## Pu3Ba4O10 in No. 139
DFT-HSE06 results
calculated direct band gap: 3.63 eV

## RuPaCrO6 in No. 163
DFT-HSE06 results
calculated direct band gap: 1.68 eV

## Bi2Li2KRb3 in No. 156
DFT-HSE06 results
calculated direct band gap: 0.56 eV
calculated E_gap with SO coupling: 0.00 eV

## OsNa4O5 in No. 79
DFT-HSE06 results
calculated direct band gap: 1.68 eV

## silicon dioxide (SiO2) in No. 217
DFT-r2SCAN results
calculated direct band gap: 6.68 eV
experimental value: SiO2 (P42/mnm): optical gap 8.75 eV (single crystal, 290 K, optical absorption threshold)

## SnMnRb2Cl6 in No. 225
DFT-HSE06 results
calculated direct band gap: 3.44 eV
calculated E_gap with SO coupling: 3.29 eV

## Pb2KRbAs2 in No. 156
DFT-HSE06 results
calculated direct band gap: 0.85 eV
calculated E_gap with SO coupling: 0.41 eV
calculated minimum vertical band gap in the presence of SOC: 0.49 eV

## Ba3SeS2 in No. 71
DFT-HSE06 results
calculated direct band gap: 3.10 eV
calculated E_gap with SO coupling: 2.87 eV

## C4H8Cl4N3O2P3 in No. 9
DFT-HSE06 results
calculated direct band gap: 5.78 eV
calculated E_gap with SO coupling: 5.78 eV

## USn2F8 in C2/m
DFT-HSE06 results
calculated direct band gap: 3.54 eV

## CoCuNaO4 in No. 10
DFT-HSE06 results
calculated direct band gap: 0.63 eV

## C9H9ClN4O in No. 2
r2SCAN+rVV10 results
calculated direct band gap: 3.66 eV

## ReAcK2N4 in No. 82
DFT-r2SCAN results
calculated direct band gap: 2.21 eV
calculated E_gap with SO coupling: 2.06 eV

## CaIrO3-type sodium magnesium fluoride
DFT-HSE06 results
calculated direct band gap: 9.26 eV
calculated E_gap with SO coupling: 9.25 eV

## AgSrTeF in No. 129
DFT-HSE06 results
calculated direct band gap: 2.22 eV
calculated E_gap with SO coupling: 1.98 eV
calculated minimum vertical band gap in the presence of SOC: 1.98 eV

## Cu2PbCs2Br6 in No. 12
r2SCAN+rVV10 results
calculated direct band gap: 1.79 eV
calculated E_gap with SO coupling: 1.51 eV

## Li3Fe2As3O12 in No. 14
DFT-HSE06 results
calculated direct band gap: 4.08 eV

## NpZnRbS3 in No. 63
DFT-HSE06 results
calculated direct band gap: 2.34 eV

## Sc2SrS4 in No. 62
DFT-HSE06 results
calculated direct band gap: 2.33 eV
calculated E_gap with SO coupling: 2.32 eV

## Fr3B12H12Br in No. 166
DFT-HSE06 results
calculated direct band gap: 5.66 eV
calculated E_gap with SO coupling: 5.51 eV
calculated minimum vertical band gap in the presence of SOC: 5.51 eV

## C14H6N2O4 in P-1
r2SCAN+rVV10 results
calculated direct band gap: 1.90 eV

## MoCuF6 in No. 2
DFT-HSE06 results
calculated direct band gap: 2.25 eV

## AlZnLa3S7 in No. 173
DFT-HSE06 results
calculated direct band gap: 3.53 eV
calculated E_gap with SO coupling: 3.27 eV

## o'-diphosphorus pentoxide
GW (G0W0 from r2SCAN) results
calculated direct band gap: 9.41 eV
quasiparticle weight at the valence band maximum: 0.81
Z_CBM: 0.86